{"formula": "Hg2Zn2SeTe3", "sg": "P-4m2, tetragonal", "xc": "r²SCAN", "onset of strong absorption (10 per μm) [eV]": 1.586, "reflectance at 589 nm [%]": 31.90, "refractive index at 589 nm": 3.344, "extinction coefficient at 589 nm": 0.879, "refractive index at 193 nm": 1.740, "extinction coefficient at 193 nm": 2.144}
{"formula": "TiSn3O8", "sg": "Immm, orthorhombic", "case": "+1% biaxial strain in the (001) plane", "xc": "GGA-PBEsol", "hole mass (harmonic mean over directions) [m_e]": 1.562, "energy relative to the unstrained cell [meV/atom]": 3.469, "mean in-plane stress, positive in tension [GPa]": 5.015}
{"formula": "HfCuGa2", "sg": "Cmcm, orthorhombic", "xc": "GGA-PBEsol", "volume [Å³/atom]": 15.4}
{"formula": "CrHg3", "sg": "I4/mmm, tetragonal", "xc": "r²SCAN", "remark": "not the ground state", "density of states within about 0.4 eV of the Fermi level [states/eV per atom]": 0.407, "highest zone-centre vibration of the computed cell [cm⁻¹]": 109.5, "largest spin moment on one atom [μB]": 4.337, "orbital moment of the most magnetic element [μB]": -0.056}
{"formula": "NiAs-type magnesium telluride", "case": "+0.5% uniaxial strain along [1-100]", "xc": "LDA", "hole mass (harmonic mean over directions) [m_e]": 0.277, "energy relative to the unstrained cell [meV/atom]": 0.124, "uniaxial stress, positive in tension [GPa]": 0.309}
{"formula": "tetragonal WO3", "sg": "P4/ncc", "case": "-1.5% uniaxial strain along [001]", "xc": "r²SCAN", "remark": "doubtful: the cell's symmetry or starting geometry may have kept it from a lower structure", "volume [Å³/atom]": 13.9, "experiment": "unstrained WO3 (P4/ncc): volume 13.74 Å³/atom (diffraction)"}
{"formula": "Ta4W3Ru", "sg": "C2/m, monoclinic", "xc": "GGA-PBEsol", "formation energy [eV/atom]": -0.20}
{"formula": "Ca2CdSeO6", "sg": "Fm-3m, cubic", "xc": "r²SCAN", "formation energy [eV/atom]": -1.82}